When GeO2 (rutile, P42/mnm) is measured, the band gap is 4.6 eV (single crystal, spectroscopic ellipsometry). At the r2SCAN + SOC level, GeO₂ (I4₁/amd) shows a r2SCAN band gap with spin-orbit coupling of 3.29 eV.

According to r2SCAN + SOC, Cs2CdZn2O4 (C2/m) has a r2SCAN band gap with spin-orbit coupling of 1.93 eV.

At the r2SCAN + SOC level, CsY(SeO₃)Cl₂ (P2₁/c) shows a r2SCAN band gap with spin-orbit coupling of 4.94 eV.

According to r2SCAN + SOC, ordered Rb₀.₅K₀.₅HCl₂ (I422) has a r2SCAN band gap with spin-orbit coupling of 6.15 eV.

According to r2SCAN + SOC, NaCa₃Sb₂H (Immm) has a r2SCAN band gap with spin-orbit coupling of 1.20 eV.

According to r2SCAN + SOC, C₁₃H₂₀O₂ (Cc) has a r2SCAN band gap with spin-orbit coupling of 4.76 eV.

At the r2SCAN + SOC level, C₁₃H₁₆N₄O₄S (P1̄) shows a r2SCAN band gap with spin-orbit coupling of 1.84 eV.

At the r2SCAN + SOC level, NaLi2GaSb2 (Pmc21) shows a r2SCAN band gap with spin-orbit coupling of 0.00 eV.

According to r2SCAN + SOC, the francium potassium silver antimonide FrK₂Ag₃Sb₂ (R3̄m) has a r2SCAN band gap with spin-orbit coupling of 1.16 eV.

At the r2SCAN + SOC level, NH₄ZrF₅·H₂O (P2₁/c) shows a r2SCAN band gap with spin-orbit coupling of 6.60 eV.

According to r2SCAN + SOC, the silver bismuth fluoride Ag₄BiF₇ (C2/m) has a r2SCAN band gap with spin-orbit coupling of 1.31 eV.

At the r2SCAN + SOC level, MgNb₂Rh₃Bi₃ intermetallic (Cc) shows a r2SCAN band gap with spin-orbit coupling of 0.81 eV.